Ti3ReO (Cmcm) | r²SCAN | volume per atom: 13.7 A^3/atom
orthorhombic Pt₁₁Ge₆ (Imm2) | r²SCAN | volume per atom: 16.1 A^3/atom
tetragonal KScOF₂ (P4/mmm) | r²SCAN | volume per atom: 14.1 A^3/atom
Bi3Al5O12 (Ia-3d) | r2SCAN+rVV10 | volume per atom: 11.5 A^3/atom
cubic Ta₃In (Pm-3n) | r²SCAN | volume per atom: 18.6 A^3/atom
orthorhombic BaEuWO₅ (Pnma) | r²SCAN | volume per atom: 14.2 A^3/atom
Fe3CoAlSi3 (R3) | r²SCAN | volume per atom: 11.2 A^3/atom
Bi4SeS2 (R-3m) | r2SCAN+rVV10 | volume per atom: 29.1 A^3/atom
tetragonal KBaTaNb₄O₉ (P4mm) | r²SCAN | volume per atom: 13.1 A^3/atom
tetragonal V₄₆PbBi (P4/mmm) | GGA-PBEsol | volume per atom: 13.4 A^3/atom
triclinic ordered CsGaTe₀.₅Se₁.₅ (P1) | r²SCAN | volume per atom: 37.0 A^3/atom
tetragonal MnTi₂N₃ (I4/mmm) | r²SCAN | volume per atom: 9.4 A^3/atom
YCu4In (F-43m), no spin | r²SCAN | volume per atom: 15.4 A^3/atom
BeSi2CN2 (Cmc21) | HSE | volume per atom: 8.9 A^3/atom
orthorhombic PrAsS (Pnma) | r2SCAN+rVV10 | volume per atom: 23.1 A^3/atom
trigonal Li₆PuZr₂N₆ (P-31m) | r²SCAN | volume per atom: 10.6 A^3/atom
tetragonal RuO₂ (P4₂/mnm) | r²SCAN | volume per atom: 10.5 A^3/atom; vs expt.: volume 10.45 Å³/atom (diffraction)
monoclinic Ti₁₈Al₅Sn₇N₉ (Cm) | r²SCAN | volume per atom: 14.4 A^3/atom
orthorhombic GeSe (Pnma) | LDA | volume per atom: 22.3 A^3/atom
monoclinic Ni₁₀Ir₅OsTe₃₂ (C2/m) | r²SCAN | volume per atom: 24.2 A^3/atom
trigonal Mg₃Be₈Al₆GeSiN₁₆ (P3m1) | r²SCAN | volume per atom: 9.0 A^3/atom
As2O5 (C2/c) | r2SCAN+rVV10 | volume per atom: 11.3 A^3/atom; vs expt.: As2O5 (P212121): volume 12.07 Å³/atom (diffraction)
triclinic Ca₁₆La₇BeSb₈O₄₈ (P1) | r²SCAN | volume per atom: 13.8 A^3/atom
tetragonal PdAu₆Tl (I4/mmm) | r²SCAN | volume per atom: 18.0 A^3/atom
CdPdF6 (R-3) | r2SCAN+rVV10 | volume per atom: 13.0 A^3/atom; vs expt.: volume 13.40 Å³/atom (diffraction)
PbCdI4 (I41/a) | r2SCAN+rVV10 | volume per atom: 38.9 A^3/atom
rhombohedral H₂Si₂O₃ (R3m) | r2SCAN+D4 | volume per atom: 15.0 A^3/atom; vs expt.: H2Si2O3 (R-3): volume 13.20 Å³/atom (diffraction)
tetragonal AgAlSiSe₄ (I-4) | r2SCAN+rVV10 | volume per atom: 24.9 A^3/atom
tetragonal La₃CuON₂ (P4/mmm) | r²SCAN | volume per atom: 17.3 A^3/atom
tetragonal YNbO₄ (I4₁/amd) | r²SCAN | volume per atom: 14.6 A^3/atom; vs expt.: YNbO4 (C2/c): volume 12.36 Å³/atom (diffraction)
orthorhombic LiIO₃ (Pnma) | HSE | volume per atom: 12.3 A^3/atom; vs expt.: LiIO3 (P42/n): volume 14.58 Å³/atom (diffraction)
monoclinic Ti₂₄Ta₂O₅₃ (C2) | r2SCAN+U | volume per atom: 11.4 A^3/atom